DFT results

Task: estimate the GFN1-xTB (tight binding) result for tetragonal WSe$_{3}$ (tungsten selenide) (#113) (-0.8% equibiaxial strain in (001)) (remark: doubtful: it relaxed to a cell whose proportions differ from the given one's by over 8%).
Answer: V/N 33 Å3/atom

Task: estimate the SevenNet-0 (machine-learned potential) result for rhombohedral Co$_{4}$NiSi$_{10}$ (cobalt nickel silicide) (#166) (+3% equibiaxial strain in (0001)).
Answer: V/N 13 Å3/atom

Task: estimate the PBE+U result for Gd3FeTl10 (Pmmm).
Answer: V/N 28 Å3/atom

Q: What does DFT (PBEsol) give for monoclinic HfWTa$_{2}$Si$_{4}$ (hafnium tungsten tantalum silicide) (#6)?
A: The V/N is 15 Å3/atom.

Q: What does DFT (PBEsol) give for cubic Sc$_{2}$Zn$_{3}$Sb$_{4}$ (scandium zinc antimonide) (#215) (P = 1 GPa)?
A: The V/N is 28 Å3/atom.

Q: What does DFT (PBE) give for trigonal CdZnO$_{2}$ (cadmium zinc oxide) (#156) (+3% equibiaxial strain in (0001))?
A: The V/N is 15 Å3/atom.

Task: estimate the SevenNet-0 (machine-learned potential) result for cubic IrIn$_{6}$Si$_{2}$O$_{8}$ (#225) (-3.6% equibiaxial strain in (001)).
Answer: V/N 15 Å3/atom

Q: What does EAM (force field) give for trigonal Ti-Ta-W compound TiTaW$_{2}$ (#164) ([11$\bar{2}$0] axis strained uniaxially by +1%)?
A: The V/N is 17 Å3/atom.

Task: estimate the DFT (PBEsol) result for rhombohedral LaZnFeO$_{4}$ (lanthanum zinc iron oxide) (#160).
Answer: V/N 13 Å3/atom

Q: What does DFT (PBEsol) give for orthorhombic FeSb$_{2}$ (iron antimonide) (#58)?
A: The V/N is 19 Å3/atom.
Measurements on it find a volume of 20.32 Å³/atom (diffraction).

Task: estimate the DFT (PBE) result for orthorhombic AlCaLiAs2 (Pmmm).
Answer: V/N 27 Å3/atom

Task: estimate the rigid-ion Morse (force field) result for tetragonal MgZnO$_{2}$ (magnesium zinc oxide) (#122) (-0.5% equibiaxial strain in (100)).
Answer: V/N 12 Å3/atom

Q: What does Stillinger-Weber (force field) give for orthorhombic Hg$_{5}$S$_{2}$Se$_{2}$Te (#44)?
A: The V/N is 28 Å3/atom.

Task: estimate the PBE+U result for monoclinic BiFeO$_{2}$F$_{2}$ (#15).
Answer: V/N 15 Å3/atom

Q: What does SevenNet-l3i5 (machine-learned potential) give for monoclinic HfO2 (P21/c)?
A: The V/N is 12 Å3/atom.
Measurements on HfO2 (P21/c) find a volume of 11.53 Å³/atom (diffraction).

Q: What does PET-OMAD-S (machine-learned potential) give for SrAl2Si2 (P-3m1) (at 3 GPa)?
A: The V/N is 21 Å3/atom.

Q: What does PBE+D3(BJ) give for orthorhombic Cu$_{2}$PbP$_{2}$Cl$_{2}$ (#42)?
A: The V/N is 22 Å3/atom.

Task: estimate the DFT (PBE) result for orthorhombic CoAgGaSb (cobalt silver gallium antimonide) (#31).
Answer: V/N 18 Å3/atom

Q: What does DFT (PBEsol) give for La3PbC (Pm-3m)?
A: The V/N is 28 Å3/atom.

Q: What does r2SCAN+D3(BJ) give for rock-salt SrO (Fm-3m)?
A: The V/N is 17 Å3/atom.
When it is measured, the volume is 14.99 Å³/atom (diffraction).

Q: What does rev-vdW-DF2 give for orthorhombic BePbF$_{4}$ (beryllium lead fluoride) (#62) (P = 2 GPa)?
A: The V/N is 13 Å3/atom.
In the lab, BePbF4 (Pnma) at ambient pressure shows a volume of 12.91 Å³/atom (diffraction).

Q: What does r2SCAN meta-GGA give for tetragonal Ni-Cu-Zn compound NiCu$_{2}$Zn (#123) ([001] axis strained uniaxially by -1.5%)?
A: The V/N is 11 Å3/atom.
In experiments on unstrained NiCu2Zn (P4/mmm), the volume is 12.01 Å³/atom (diffraction).

Task: estimate the PET-MAD-S 1.6 (machine-learned potential) result for hexagonal Nb$_{2}$GeSn (#187).
Answer: V/N 26 Å3/atom

Task: estimate the DFT (PBEsol) result for In5GaAs2P4 (P1) (-1% uniaxial strain along [010]).
Answer: V/N 25 Å3/atom